First-principles data

GGA-PBEsol gives Pb2ZrTiO6 [Pmm2] (-1.5% biaxial strain in the (001) plane) a d_max from O to its first coordination shell of 2.086 Å and a strain perpendicular to the (001) plane of 2.977 %.
AM05 gives V9Zr [#187] a mean atomic volume of 14.3 Å³ per atom.
GGA-PBEsol gives Ba2SrSeO6 [#148] (with the lattice vectors of Ba2SrWO6) a conduction-band effective mass of 0.47 m0.
GGA-PBE predicts that C40 VSi2 [P6422] (-4.5% biaxial strain in the (10-10) plane) has a mean atomic volume of 11.9 Å³ per atom. As measured, unstrained VSi2 (P6422) has a volume of 12.82 Å³/atom (diffraction).
MACE-MPA-0+D3(BJ) (machine-learned potential) predicts that Ca2ZrPbO6 [#123] has a Hill-averaged shear modulus G_H of 65.55 GPa, a polycrystalline Young's modulus (Hill) of 171.0 GPa, an elastic constant C11 of 231.6 GPa, an elastic constant C12 of 132.5 GPa, an elastic constant C13 of 71.52 GPa and an elastic constant C33 of 295.7 GPa.
r²SCAN gives PbSrZr2O6 [P4/mmm] a calculated band-gap energy of 3.57 eV.
GGA-PBE predicts that ordered Ge0.25Si0.75O2 [#143] (biaxial ε_∥ = -1%, (10-10) plane) has a mean atomic volume of 16.4 Å³ per atom.
GGA-PBEsol predicts that Ag2Cu3 [#166] has a unit-cell parameter a of 2.718 Å, a c-axis lattice parameter of 32.06 Å, a density ρ of 9.870 g/cc and a mean nearest-neighbor separation of 2.570 Å.